crystal; symmetry; case; method; remark; result; experimental value
rhombohedral F6NiSr; R-3m, no. 166; -; DFT (PBEsol); -; computed electronic band gap 1.34 eV; -
Mg4La2PtAg; Amm2; (010) surface, 6.6 Å film; hybrid DFT (HSE06); -; computed electronic band gap 0.00 eV; -
monoclinic CHf2N4SiZr6; C2, no. 5; -; mBEEF; -; computed electronic band gap 0.00 eV; -
(10-11) trigonal Ir2RuSi2 surface; P-3m1, no. 164; 11.4 Å thick layer; hybrid DFT (HSE06); -; computed electronic band gap 0.00 eV; -
Mg9In4; I4/m; neutral Mg vacancy (site 1 of 3), 39-atom cell, Mg-rich; hybrid DFT (HSE06); doubtful: it includes the strain energy of another functional's geometry; formation energy 0.70 eV; -
monoclinic Ge7Sn; Pm, no. 6; point defect P_{Ge} (site 14 of 14), 7.14% P substitution; vdW-DF2; -; DOS within ~0.4 eV of EF 0.200 states/eV per atom; -
orthorhombic Hf4MgO10Zn; Amm2, no. 38; -; DFT (PBEsol); doubtful; hole effective mass (harmonic mean over directions) 1.068 m_e; -
NaCl-type neptunium mononitride; -; -; r²SCAN-L; -; "DOS within ~0.2 eV of EF 2.180 states/eV per atom; average band velocity magnitude at EF 1.399 10⁵ m/s; spin polarization near the Fermi level 73.47 %; maximum atom-resolved spin moment 2.875 μB"; ordered moment 1.4 μB (for Np)
GaAl3N4; R3m; -; hybrid DFT (HSE06); -; "computed largest gap near EF 4.123 eV; computed energy gap between occupied and unoccupied states 4.123 eV"; Al0.75Ga0.25N (alloy, wurtzite, P63mc): band gap 5.25 eV (film, 300 K, deep-UV photoluminescence)
rhombohedral Ag4Al2Mg; R-3m, no. 166; -; EAM (force field); doubtful: it relaxed to a cell whose proportions differ from the given one's by over 8%; "elastic modulus C11 135.7 GPa; elastic modulus C12 73.89 GPa; elastic modulus C13 57.05 GPa; elastic modulus C33 145.5 GPa; elastic modulus C44 14.18 GPa"; -
RbMgCrBr6; P312; -; PET-OMat-S (machine-learned potential); -; formation energy from the elements -1.39 eV atom⁻¹; -
(110) tetragonal Ca2Mg3Y surface; P4/mmm, no. 123; 10.8 Å thick layer; DFT (PBEsol); -; surface energy σ 0.76 J m-2; -
trigonal Mo3TaTi2; P3m1, no. 156; neutral point defect Ti_{Ta}, vs. pure elements, 36 atoms/cell; hybrid DFT (HSE06); doubtful: it includes the strain energy of another functional's geometry; formation energy 0.23 eV; -
monoclinic calcium metaniobate (CaNb2O6); C2/m, no. 12; -; DFT (r2SCAN); doubtful; hole effective mass (harmonic mean over directions) 1.494 m_e; -
(100) tetragonal MoN4Ti4 surface; I4/m, no. 87; 9.9 Å thick layer; HISS; -; DOS within ~0.2 eV of EF 0.326 states/eV per atom; -
AgNbS4Ta; -; isolated sheet; DFT (PBEsol); doubtful; vacuum work function 5.79 eV; -
orthorhombic Hg2InRbTe4; I222, no. 23; -; HISS+SOC; -; computed minimum vertical band gap 2.184 eV; -
(10-11) rhombohedral AlLa2Pd6 surface; R-3m, no. 166; 9.6 Å thick layer; DFT (LDA); -; DOS within ~0.2 eV of EF 0.373 states/eV per atom; -
cubic Ge6Ir7Y4; Im-3m, no. 229; neutral point defect Y_{Ir} (4-fold site), 34 atoms per supercell; DFT (r2SCAN); -; DOS within ~0.4 eV of EF 0.334 states/eV per atom; -
LaYAl2; P4/mmm; (110) surface, 5.2 Å film; DFT (LDA); doubtful: it includes the strain energy of another functional's geometry; surface energy σ 1.17 J m-2; -
rhombohedral GeSbTe3; R-3, no. 148; isolated sheet, 1L; HSE06+D3; -; computed minimum vertical band gap 1.694 eV; -
Ni3Ga2Al; P-3m1; (11-20) surface, 8.1 Å film; DFT (r2SCAN); -; "avg. NN distance rNN 2.428 Å; geometric slab thickness excluding atomic radii 6.361 Å; smallest interatomic separation 2.382 Å"; -
(001) orthorhombic EuIrSn2 surface; Cmcm, no. 63; 7.5 Å thick layer; DFT (PBEsol); -; vacuum work function 3.98 eV; -
orthorhombic FeNi5Pt2; Cmmm, no. 65; neutral point defect V_{Fe}, 32 atoms per supercell; DFT (PBEsol); -; "DOS within ~0.4 eV of EF 1.335 states/eV per atom; spin polarization near the Fermi level -42.54 %; total spin moment per cell 24.21 μB; maximum atom-resolved spin moment 2.936 μB"; -